Computed values

tetragonal Si2H6S (space group P42nm, #102) was studied in HSE06 hybrid DFT, where its calculated Eg (direct) equals 5.63 eV.

Within HSE06 hybrid DFT, trigonal Li2SiF6 (space group P31c, #159) is found to have a calculated Eg (direct) of 10.69 eV, a density of 2.77 g/cm^3 and an energy above the convex hull of competing phases of 35 meV atom⁻¹. Measurements on Li2SiF6 (hexagonal, P321) find a density of 2.8 g/cm³.

orthorhombic LaWN3 (space group C2221, #20) was studied in HSE06 hybrid DFT, where its calculated Eg (direct) equals 2.56 eV. When LaWN3 (R3c) is measured, the smallest direct gap is 2.2 eV (powder).

Within r2SCAN meta-GGA, monoclinic La2LuCoO6 (space group P21/c, #14) is found to have a calculated Eg (direct) of 2.19 eV.

monoclinic Na2FeIO6 (space group P21/c, #14) was studied in HSE06 hybrid DFT, where its calculated Eg (direct) equals 3.31 eV and its density equals 4.95 g/cm^3.

tetragonal K2NaYP2 (space group P-4m2, #115) was studied in r2SCAN meta-GGA, where its calculated Eg (direct) equals 2.27 eV.

Within DFT (PBE), monoclinic Sr2TmTaO6 (space group P21/c, #14) (remark: 4f levels left out) is found to have a calculated Eg (direct) of 3.97 eV.

IrPS (space group P213) was studied in HSE06 hybrid DFT, where its calculated Eg (direct) equals 3.19 eV.